We ran r2SCAN+rVV10 on scheelite-type NaTcO4 in I41/a and found that its formation energy is -1.81 eV/atom. We ran hybrid DFT (HSE06) on Ag₂InF₆ in P4₂/mnm and found that its formation energy is -1.77 eV/atom. When BaSm₂FeS₅ in I4/mcm is calculated with DFT (r2SCAN), the formation energy is -2.01 eV/atom. When AsS₂ in C2 is calculated with rev-vdW-DF2, the formation energy is -0.13 eV/atom. When hexagonal antiperovskite Ba3SbN in P63/mmc is calculated with r2SCAN+rVV10, the formation energy is -1.13 eV/atom. We ran DFT (r2SCAN) on Zr₉W₄B in P6₃/mmc and found that its formation energy is -0.11 eV/atom. We ran r2SCAN+rVV10 on Rb₂(OH)Br in P2₁/m and found that its formation energy is -1.66 eV/atom. When Ca₇HgTa₃₂O₈₈ in P312 is calculated with DFT (r2SCAN), the formation energy is -3.16 eV/atom. When V₃Si₂O₈ in Cmce is calculated with DFT (r2SCAN), the formation energy is -2.76 eV/atom. When PdPtGe₂ in P2₁/m is calculated with DFT (r2SCAN), the formation energy is -0.46 eV/atom. When BaSiF₆ (barium silicofluoride) in F-43m is calculated with DFT (r2SCAN), the formation energy is -3.79 eV/atom. As measured, BaSiF6 (R-3m) has a formation enthalpy of -2952 kJ/mol (standard-value table reproduced from Lange's Handbook). We ran DFT (r2SCAN) on AlGe in P21/c and found that its formation energy is 0.03 eV/atom.